Q: What does r²SCAN give for Al₄AgIrSc₂ [Amm2] ((010) biaxial strain, ε = -1.5%)?
A: The unit-cell parameter a is 6.702 Å, the cell parameter along the b axis is 4.247 Å, the unit-cell parameter c is 9.673 Å, the calculated density is 6.006 g/cm3, the average nearest-neighbor distance ⟨dNN⟩ is 2.582 Å and the shortest Sc–X distance (X in the first shell) is 2.707 Å.

Q: What does r²SCAN give for Zr2GaC [P63/mmc]?
A: The unit-cell parameter a is 3.333 Å, the unit-cell parameter c is 14.16 Å, the calculated density is 6.443 g/cm3 and the average nearest-neighbor distance ⟨dNN⟩ is 2.472 Å.

Task: estimate the r²SCAN result for Ni₂PdCoSi₄ [Pm] ((001) biaxial strain, ε = -3%).
Answer: unit-cell parameter a 5.132 Å, cell parameter along the b axis 3.162 Å, unit-cell parameter c 5.971 Å, calculated density 6.772 g/cm3, average nearest-neighbor distance ⟨dNN⟩ 2.274 Å and shortest Si–X distance (X in the first shell) 2.212 Å

Task: estimate the r²SCAN result for MnPbTeO6 [P312] (remark: not the ground state).
Answer: unit-cell parameter a 5.098 Å, unit-cell parameter c 5.436 Å, calculated density 6.592 g/cm3 and average nearest-neighbor distance ⟨dNN⟩ 1.980 Å
In experiments on it, a = 5.101, c = 5.396 Å (300 K, neutron powder diffraction). In experiments on MnPbTeO6 (kuranakhite), the density is 6.7 g/cm³ (X-ray density).

Task: estimate the r2SCAN+rVV10 result for Sn3HfS3Se5 [P3m1] (-1% biaxial strain in the (0001) plane).
Answer: unit-cell parameter a 3.714 Å, unit-cell parameter c 24.69 Å, calculated density 5.774 g/cm3, average nearest-neighbor distance ⟨dNN⟩ 2.628 Å, shortest S–X distance (X in the first shell) 2.545 Å and maximum first-shell S–neighbour separation r_max 2.591 Å

Task: estimate the r²SCAN result for WTi₂Ge₂ [P4/mbm].
Answer: unit-cell parameter a 6.636 Å, unit-cell parameter c 3.515 Å, calculated density 9.116 g/cm3 and average nearest-neighbor distance ⟨dNN⟩ 2.533 Å

Task: estimate the PBEsol result for CoSmSi [P4/nmm].
Answer: unit-cell parameter a 3.875 Å, unit-cell parameter c 7.071 Å, calculated density 7.425 g/cm3 and average nearest-neighbor distance ⟨dNN⟩ 2.510 Å
Experiment gives CoSmSi (P4/nmm) a = 4.01, c = 6.776 Å.

Q: What does r²SCAN give for Hg₄ZnSe₂Te₃ [C2/m]?
A: The unit-cell parameter a is 13.81 Å, the cell parameter along the b axis is 4.165 Å, the unit-cell parameter c is 10.27 Å, the calculated density is 9.068 g/cm3, the average nearest-neighbor distance ⟨dNN⟩ is 2.821 Å and the lattice parameter β (conventional cell) is 119.2 °.